Ba2ZnN2 (I4/mmm) was studied in DFT (r2SCAN), where its average volume per atom equals 22.5 Å^3/atom. Measurements on it find a volume of 22.51 Å³/atom (diffraction). cubic perovskite KOsO3 was studied in DFT (r2SCAN), where its E_form equals -1.44 eV atom⁻¹.